Computed values

trigonal Ga4N3Sb (space group P3m1), at 1 GPa by r²SCAN → density of states within about 0.2 eV of the Fermi level 0.128 states/eV per atom
tetragonal In2PSb (space group P-4m2), at 3 GPa by MACE-MPA-0 (machine-learned potential) → volume 29.5 Å³ per atom
rhombohedral GaAl6P7 (space group R3m) by GGA-PBEsol → hole mass (harmonic mean over directions) 0.416 m_e
hexagonal Zn2SeTe (space group P-6m2), on the lattice of Fe2SeTe by GGA-PBEsol → calculated band gap 0.00 eV [experimental value: unstrained ZnSe0.5Te0.5 (alloy, F-43m): band gap = 2.3 eV]
trigonal Pt3SSe5 (space group P3m1) by DFT-LDA → volume 19.0 Å³ per atom
monoclinic Sn4SSe3 (space group Pm), at 6 GPa by optB88-vdW → calculated smallest direct gap 0.598 eV [experimental value: Sn4SSe3 (alloy, Pnma) at ambient pressure: band gap = 0.99 eV (77 K)]
trigonal TiSi5C6 (space group P3m1), -0.5% uniaxial strain along [11-20] by PET-OMat-S (machine-learned potential) → volume 10.9 Å³ per atom
monoclinic SnSiO4 (space group Cc) by SevenNet-0 (machine-learned potential) → shear modulus (Hill average) 10.95 GPa, Young's modulus (Hill average) 27.65 GPa, Poisson's ratio (Hill average) 0.262, longitudinal speed of sound in a polycrystal 3.583 km/s, transverse speed of sound in a polycrystal 2.034 km/s, elastic Debye temperature 240.2 K